Calculations on Mg4Zn3O7 [No. 139] (-4.5% biaxial strain in (001), no Poisson relaxation) with hybrid DFT (HSE06) yield a calculated direct gap E_g,dir of 5.199 eV.
Calculations on Se [P3121] (+1.5% shear strain between [11-20] and [0001]) with DFT (LDA) yield a calculated direct gap E_g,dir of 0.418 eV. Measurements on unstrained Se (P3221) find a smallest direct gap of 1.95 eV (at an unstated temperature).
With DFT (LDA), we obtain for MgS [P42/mnm] a calculated direct gap E_g,dir of 3.294 eV.
Calculations on 4H-ZnS [No. 186] (+2% strain applied along the [11-20] axis) with hybrid DFT (HSE06) yield a calculated direct gap E_g,dir of 3.353 eV. In the lab, unstrained ZnS (4H, P63mc) shows a band gap of 3.85 eV.
With r²SCAN+D3(BJ), we obtain for TiSiO4 [No. 88] a calculated direct gap E_g,dir of 2.962 eV.
With SCAN, we obtain for InAl2P2Sb [No. 44] a calculated direct gap E_g,dir of 0.485 eV.
With DD-r²SCANH, we obtain for ZnCd3Te4 [Pmm2] a calculated direct gap E_g,dir of 1.899 eV.
With hybrid DFT (HSE06), we obtain for ScLiSTe [No. 166] a calculated direct gap E_g,dir of 2.522 eV.
Calculations on Sn2Ge2Se3Te [No. 6] (+3% strain applied along the [010] axis) with DFT (r2SCAN) yield a calculated direct gap E_g,dir of 0.754 eV.
With DFT-PBEsol, we obtain for YGaAl2N4 [No. 25] (lattice parameters set to ScGaAl2N4 values) a calculated direct gap E_g,dir of 2.522 eV.
Calculations on BaAlGaSe4 [No. 40] with GLLB-SC yield a calculated direct gap E_g,dir of 4.253 eV.
Calculations on KYRuH6 [No. 216] with DFT (LDA) yield a calculated direct gap E_g,dir of 2.314 eV.
Calculations on GaAl5Sb5As [No. 8] with r²SCAN+SOC yield a calculated direct gap E_g,dir of 1.036 eV.
With DFT (r2SCAN), we obtain for CsPdBr3 [No. 12] (+4.5% biaxial strain in (100), no Poisson relaxation) a calculated direct gap E_g,dir of 1.510 eV.
Calculations on Cd6HfO8 [No. 225] with hybrid DFT (HSE06) yield a calculated direct gap E_g,dir of 1.559 eV, a hole effective mass (harmonic mean over directions) of 0.810 m₀, a G_VRH of 47.11 GPa, a polycrystalline Young's modulus (Hill) of 125.7 GPa, an elastic stiffness coefficient c11 of 179.7 GPa and an elastic stiffness coefficient c12 of 99.62 GPa.
Calculations on corundum-type Ga2O3 (+1.5% strain applied along the [1-100] axis) with RS-DDH yield a calculated direct gap E_g,dir of 5.485 eV. Experimentally, unstrained Ga2O3 (α (corundum), R-3c) has a smallest direct gap of 5.3 eV.
Calculations on Mg3Zn3S5Se [P3m1] with hybrid DFT (HSE06) yield a calculated direct gap E_g,dir of 2.932 eV.
Calculations on BeZnGe2Sb3P [No. 1] with evGW0@r²SCAN yield a calculated direct gap E_g,dir of 1.097 eV.
With hybrid DFT (HSE06), we obtain for GeS2 [Fdd2] a calculated direct gap E_g,dir of 3.717 eV.
With HSE06+D3(BJ), we obtain for BiSc3S2Te4 [R3m] a calculated direct gap E_g,dir of 1.709 eV.
With hybrid DFT (HSE06), we obtain for Cd3ZnO4 [No. 6] a calculated direct gap E_g,dir of 1.290 eV. As measured, Cd3ZnO4 (alloy, Fm-3m) has an optical gap of 2.8 eV.
With HLE17, we obtain for Sr2BN2H [No. 166] a calculated direct gap E_g,dir of 4.025 eV.
With DFT (r2SCAN), we obtain for B4P2AsSb [No. 38] a calculated direct gap E_g,dir of 0.919 eV.
Calculations on M-YTaO4 (+2% strain applied along the [100] axis) with hybrid DFT (HSE06) yield a calculated direct gap E_g,dir of 5.951 eV, an E(ε) − E(0) of 3.016 meV atom⁻¹ and a uniaxial stress σ (positive in tension) of 3.750 GPa. Experiment gives unstrained YTaO4 (C2/c) a band gap of 5.0 eV (transmittance).